First-principles data

In3Al2PSb4 in R3m, rhombohedral / MACE-MPA-0 (machine-learned potential) / elastic stiffness coefficient c44: 17.71 GPa
Cr in Im-3m / DFT-LDA / elastic stiffness coefficient c44: 91.47 GPa / ν_VRH: 0.317 / longitudinal sound velocity vl (polycrystalline): 7.703 km/s / shear sound speed (polycrystalline): 3.985 km/s / θD^el: 600.8 K; vs measured: C44 100 GPa (bcc, single crystal, 300 K, adiabatic), Poisson's ratio 0.21 (polycrystal, 295 K), longitudinal speed of sound 6.608 km/s (polycrystal, 293 K), transverse speed of sound 4.03 km/s (polycrystal, 293 K), Debye temperature 630 K (low-temperature value)
Ca3PbF8 in Pm-3m, cubic / DFT (PBE) / elastic stiffness coefficient c44: 24.91 GPa / ν_VRH: 0.313 / longitudinal sound velocity vl (polycrystalline): 5.153 km/s / shear sound speed (polycrystalline): 2.687 km/s / θD^el: 363.0 K
ReAl in P4/mmm, on the lattice of MnAl / r2SCAN+rVV10 / elastic stiffness coefficient c44: 169.9 GPa
Na2BaNI in P4/mmm, tetragonal / PET-OMat-S (machine-learned potential) / elastic stiffness coefficient c44: 19.11 GPa
SnSi7 in P-4m2, tetragonal / SevenNet-0 (machine-learned potential) / elastic stiffness coefficient c44: 43.04 GPa / ν_VRH: 0.289 / empirical-model Hv: 5.752 GPa / longitudinal sound velocity vl (polycrystalline): 6.532 km/s / shear sound speed (polycrystalline): 3.558 km/s / θD^el: 423.3 K
Li2TaNbO6 in R-3, rhombohedral / MACE-MPA-0 (machine-learned potential) / elastic stiffness coefficient c44: 105.3 GPa
Tl2LiFeF6 in P-3m1, trigonal / SevenNet-0 (machine-learned potential) / elastic stiffness coefficient c44: 1.12 GPa
SrCaSn2O6 in P4/mmm, tetragonal / SevenNet-0 (machine-learned potential) / elastic stiffness coefficient c44: 66.65 GPa / ν_VRH: 0.268 / longitudinal sound velocity vl (polycrystalline): 6.650 km/s / shear sound speed (polycrystalline): 3.746 km/s / θD^el: 518.9 K
Fe4SeTe3 in P-6m2, hexagonal / PET-OMat-S (machine-learned potential) / elastic stiffness coefficient c44: 17.42 GPa / ν_VRH: 0.207 / longitudinal sound velocity vl (polycrystalline): 2.786 km/s / shear sound speed (polycrystalline): 1.694 km/s / θD^el: 211.2 K
Sn3Ge3N8 in P-6, hexagonal / PET-OMAD-S+D3(BJ) (machine-learned potential) / elastic stiffness coefficient c44: 51.25 GPa
AuAgAl in R3m / PET-OMAD-S (machine-learned potential) / elastic stiffness coefficient c44: 37.25 GPa / ν_VRH: 0.397 / longitudinal sound velocity vl (polycrystalline): 3.559 km/s / shear sound speed (polycrystalline): 1.469 km/s / θD^el: 194.7 K
In2GaN3 in P3m1 / MACE-MPA-0 (machine-learned potential) / elastic stiffness coefficient c44: 45.81 GPa / ν_VRH: 0.303 / empirical-model Hv: 8.220 GPa / longitudinal sound velocity vl (polycrystalline): 5.473 km/s / shear sound speed (polycrystalline): 2.908 km/s / θD^el: 395.2 K
RuCo2Si6 in P-3m1, trigonal / PET-OMat-S (machine-learned potential) / elastic stiffness coefficient c44: 66.40 GPa / ν_VRH: 0.345 / longitudinal sound velocity vl (polycrystalline): 6.529 km/s / shear sound speed (polycrystalline): 3.176 km/s / θD^el: 444.7 K
ZrPtGe in F-43m, cubic / DFT (r2SCAN) / elastic stiffness coefficient c44: 79.91 GPa / ν_VRH: 0.316 / longitudinal sound velocity vl (polycrystalline): 4.930 km/s / shear sound speed (polycrystalline): 2.557 km/s / θD^el: 316.1 K
Sr3HfTi2O9 in P-3m1, trigonal / MACE-MPA-0 (machine-learned potential) / elastic stiffness coefficient c44: 105.4 GPa / ν_VRH: 0.249 / longitudinal sound velocity vl (polycrystalline): 7.178 km/s / shear sound speed (polycrystalline): 4.149 km/s / θD^el: 584.8 K